Calculated properties

Heusler Pd2HfAl | PET-OMat (a learned potential that was trained on PBE), at its own relaxed structure and not DFT's | E_form: -0.82 eV per atom
LiF | PET-OMAD, harmonic, on a structure that the potential relaxed and DFT didn't | ω_TO(Γ): 286 cm^-1 [experiment: zone-centre TO phonon = 307 cm⁻¹ (cubic)]
alpha-CsPbCl3 | MS2 | G (polycrystalline average): 10.4 GPa | effective isotropic Young modulus Y: 27.4 GPa | isotropic Poisson ratio ν: 0.317 | single-crystal elastic constant C11: 57.4 GPa | single-crystal elastic constant C12: 8.7 GPa | single-crystal elastic constant C13: 8.7 GPa [experiment: shear modulus = 5.67 GPa (cubic perovskite, single crystal, 323 K, isotropic Hill average from single-crystal elastic constants, ultrasonic pulse), Poisson's ratio = 0.373 (cubic perovskite, single crystal, 323 K, isotropic Hill average from single-crystal elastic constants, ultrasonic pulse)]
gray As in R-3m | revPBE+D3, Reuss's bound, as under hydrostatic pressure | K_0: 59 GPa [experiment: bulk modulus = 41.2 GPa (single crystal, single-crystal X-ray diffraction in helium at room temperature)]
Cs2PdSe8 in I4_1/acd | optB88-vdW | lattice constant a: 15.077 Å | c-axis lattice parameter: 12.919 Å
brucite Mg(OH)2 in P-3m1 | r²SCAN0 | lattice constant a: 3.123 Å | c-axis lattice parameter: 4.671 Å [experiment: a = 3.12, c = 4.73 Å (CdI2 type (C6))]
CdI2-type VCl2 in P-3m1 | rev-vdW-DF2 | E_form: -1.34 eV per atom [experiment: formation enthalpy = -452 kJ/mol, or -1.56 eV/atom (298 K)]
C15 ZrFe2 in Fd-3m | HSEsol | E_form: -0.13 eV per atom [experiment: formation enthalpy = -75 kJ/mol (give or take 0.021, at 298 K, from a review of thermodynamic studies)]
MnSO4 in Cmcm | PBE0 | calculated smallest direct band-gap energy E_g,dir: 6.94 eV
EuZnGeS4 in Fddd | r²SCAN0 | E_form: -1.19 eV per atom
MnB4 in P21/c | vdW-DF3-opt2 | G (polycrystalline average): 241 GPa | effective isotropic Young modulus Y: 561 GPa | isotropic Poisson ratio ν: 0.164 | single-crystal elastic constant C11: 531 GPa | single-crystal elastic constant C12: 91.7 GPa | single-crystal elastic constant C13: 105 GPa
BeTe in F-43m | revPBE | ε_∞: 7.33 [experiment: electronic permittivity = 7 (zinc blende, 298 K, infrared reflection)]
cubic CoSe2 | rev-vdW-DF2 | longitudinal acoustic velocity (v_L): 5.15 km s⁻¹ | transverse sound velocity: 3.10 km s⁻¹ | characteristic Debye temperature Θ: 402 K [experiment: Debye temperature = 345 K (calorimetric, low-temperature specific heat)]
YMnO3 in P6_3cm | r2SCAN | cell volume per atom: 12.4 Å³/atom [experiment: volume = 12.49 Å³/atom (diffraction)]
alpha-MnAs | optB88-vdW | E_form: -0.23 eV per atom [experiment: formation enthalpy = -13.7 kcal/mol (298 K)]
alpha-P4S3 | RPBE (remark: it relaxed far from the starting structure) | calculated E_g: 3.05 eV
rhombohedral Sb2Te3 in R-3m | PBE | G (polycrystalline average): 12.2 GPa | effective isotropic Young modulus Y: 29.3 GPa | isotropic Poisson ratio ν: 0.200 | single-crystal elastic constant C11: 61.6 GPa | single-crystal elastic constant C12: 14.8 GPa | single-crystal elastic constant C13: 8.3 GPa [experiment: shear modulus = 18 GPa (polycrystal, 300 K, resonant ultrasound), Young's modulus = 45 GPa (polycrystal, 300 K, resonant ultrasound)]
W | B3LYP | characteristic Debye temperature Θ: 379 K [experiment: Debye temperature = 383 K (calorimetric, low-temperature limit)]
NaGe3P3 in Pmc2_1 | MS2 | cell volume per atom: 22.5 Å³/atom [experiment: volume = 22.51 Å³/atom (93 K, diffraction)]
vacancy-ordered double perovskite Cs2TeBr6 | B3LYP | cell volume per atom: 42.7 Å³/atom [experiment: volume = 35.71 Å³/atom (diffraction)]
lacunar spinel GaV4Se8 in F-43m | optB86b-vdW | magnetization M: 0.38 Bohr magnetons per atom [experiment: GaV4Se8 (rhombohedral lacunar spinel, R3m): saturation moment per atom = 0.06462 μB (single crystal, in a saturating field, SQUID magnetometry)]
Rb2Zn3(SeO3)4 in P2_1/c | r2SCAN | calculated smallest direct band-gap energy E_g,dir: 4.62 eV
Nb | OFR2 | G (polycrystalline average): 28.7 GPa | effective isotropic Young modulus Y: 81.8 GPa | isotropic Poisson ratio ν: 0.424 | single-crystal elastic constant C11: 250 GPa | single-crystal elastic constant C12: 144 GPa | single-crystal elastic constant C13: 144 GPa [experiment: shear modulus = 37 GPa, Young's modulus = 104 GPa (bcc), Poisson's ratio = 0.4 (polycrystal, 295 K), C11 = 246 GPa (cubic, single crystal, 298 K), C12 = 134 GPa (cubic, single crystal, 298 K)]
Sr(NO3)2 in Pa-3 | PBE0 | G (polycrystalline average): 11.3 GPa | effective isotropic Young modulus Y: 30.2 GPa | isotropic Poisson ratio ν: 0.340 | single-crystal elastic constant C11: 41.2 GPa | single-crystal elastic constant C12: 26.6 GPa | single-crystal elastic constant C13: 26.6 GPa [experiment: shear modulus = 13.8 GPa (298 K, Hill average of single-crystal elastic constants), Young's modulus = 36 GPa (298 K, Hill average of single-crystal elastic constants), Poisson's ratio = 0.302 (298 K, Hill average of single-crystal elastic constants), C11 = 42.5 GPa (at 293 K), C12 = 29.21 GPa (cubic, single crystal, 293 K)]